Computed values

HISS predicts that Cu_Ta[0] in AlGaCuTa [Pmmm] (32-atom cell) has an average DOS within approximately ±0.4 eV of the Fermi level of 0.194 states/eV per atom.
PBEsol gives the (101) face of NiPdLa4 [P4/mcc] (9.5 Å film) a mean nearest-neighbour (NN) spacing of 2.811 Å, a film thickness measured between the outermost atomic centers of 7.843 Å and a separation of the closest pair of atoms of 2.717 Å.
r2SCAN predicts that the (001) face of Bi5Sn2Sr4 [P2/m] (9.9 Å film) has an average DOS within approximately ±0.2 eV of the Fermi level of 0.579 states/eV per atom.
PBEsol predicts that Al_Pt (next to 1 Au, 10 Pt and 1 Sn) in SnAuPt4 [P21/m] (1 in 16) has a ΔE_sub of -2.0 eV.
r2SCAN gives Ni3Pt2Co2 [R-3m] a total magnetic moment per atom of 1.0 μB/atom.
r2SCAN+rVV10 gives N_C in Y6C2PS3 [C2/m] (1 in 6) an average DOS within approximately ±0.4 eV of the Fermi level of 0.197 states/eV per atom.
evGW0@r2SCAN gives Cd2RuC6N6 [P-31m] a calculated width of the largest electronic gap close to EF of 4.529 eV and a calculated energy of the lowest unoccupied state relative to the highest occupied state of 4.529 eV.
r2SCAN predicts that Te3Se8IO3 [P1] (middle pair) (remark: doubtful: it includes the strain energy of another functional's geometry) has an energy of the pair relative to the two isolated defects of -1.088 eV.
HSE06 gives MnB [Cmcm] a total magnetic moment per atom of 1.3 μB/atom. In the lab, MnB (Cmcm) shows a saturation moment per atom of 0.77 μB (10 K, vibrating-sample magnetometry).
HSE06 predicts that the (101) surface of Ti4RhPd [P4/mmm] (11.6 Å film) (remark: doubtful: it includes the strain energy of another functional's geometry) has a specific surface energy of 2.3 J/m2.
PBEsol gives Hf_Zr[0] in ordered Hf0.5Zr0.5Ni2 [F-43m] (24-atom cell) an average DOS within approximately ±0.4 eV of the Fermi level of 0.872 states/eV per atom.
DD-RSH-CAM gives InCd2LiTe4 [I-42m] a calculated width of the largest electronic gap close to EF of 2.058 eV and a calculated energy of the lowest unoccupied state relative to the highest occupied state of 2.058 eV.
OFR2 predicts that Pt2Hf3Mg [Pmc21] (remark: doubtful: it includes the strain energy of another functional's geometry) has a heat of formation of -0.8 eV/atom.
PBE0@PBE predicts that a free-standing 2D crystal of m-GaTe (2 layers) has a conduction band minimum below the vacuum level of 3.0 eV.
HSE06 predicts that a neutral H interstitial in ScAgH4Cr2O10 [P-1] (36-atom cell) (remark: doubtful: differences from other cells or methods may come from unequal k-meshes, smearings or other settings) has a highest spin magnetic moment among all atomic sites of 0.821 μ_B.
r2SCAN predicts that Te_Se (site 2 of 2) in ordered HgS0.25Se0.75 [Pmn21] (1 in 12) has a ΔE_sub of 0.2 eV.
PBEsol predicts that ordered Ga0.2Al0.8As0.8Sb0.2 [Cm] has an atomic volume of 24 Å³ per atom.
HSE06+D3(BJ) gives Br_S (site 4 of 5) in ordered GaTe0.375S0.625 [P1] (1 in 10) a calculated width of the largest electronic gap close to EF of 0.605 eV and a calculated energy of the lowest unoccupied state relative to the highest occupied state of 0.000 eV.
HSE06 gives AlGaPtSc [Cmc21] (remark: doubtful: it includes the strain energy of another functional's geometry) a heat of formation of -1.1 eV/atom.
PBEsol predicts that Nb substituting for Hf in Hf2TiGeO8 [P2/m] (1 in 4) has a ΔE_sub of 2.5 eV.
PBEsol predicts that SnCoF6 [R-3] has a total magnetic moment per atom of 0.4 μB/atom.
HSE06 gives a (11-20) film of Ti2InN (about 9 Å thick (on the ordered crystal's own axes), with Ga for the outermost In) an average DOS within approximately ±0.2 eV of the Fermi level of 0.392 states/eV per atom.
r2SCAN+D3(BJ)-ATM predicts that CaSnTeO6 [P312] has a calculated energy gap of 3.6 eV.
PBEsol gives PdPt4Fe [P4/mmm] an average DOS within approximately ±0.2 eV of the Fermi level of 1.314 states/eV per atom, a spin polarisation in the vicinity of the Fermi level of 5.05 % and a highest spin magnetic moment among all atomic sites of 2.949 μ_B.
PET-OMat-S (machine-learned potential) predicts that V_Hf[0] in ordered Hf0.5Zr0.5NbN2 [P3m1] (32-atom cell, from the pure elements) has an E_form of 2.8 eV.
r2SCAN gives a neutral Ru-on-Sr antisite in Sr2ScRuO6 [R-3] (30-atom cell, from the pure elements) (remark: not the ground state; doubtful) an E_form of 7.6 eV.
SevenNet-l3i5 (machine-learned potential) gives V_Sn[0] in SnAu2Mg4 [R-3m] (28-atom cell, from the pure elements) an E_form of 0.0 eV.
vdW-DF2 predicts that the (10-10) surface of MgYNi2Ga2 [P-3m1] (10.8 Å film) has a WF of 4.7 eV.
LDA predicts that a sheet of PbCdSn2S4 [Pm] (1 layer) (remark: doubtful) has an ionization potential of 3.9 eV.
vdW-DF2 predicts that the (010) surface of CaNiAl [Pbcm] (15.0 Å film) has an average DOS within approximately ±0.2 eV of the Fermi level of 0.569 states/eV per atom.
PBEsol predicts that the (010) face of Al5Rh6Ti [Cmmm] (19.0 Å film) has a WF of 5.0 eV.
r2SCAN gives Mg2Cd2Hg4TeSe7 [I4mm] a heat of formation of -0.5 eV/atom.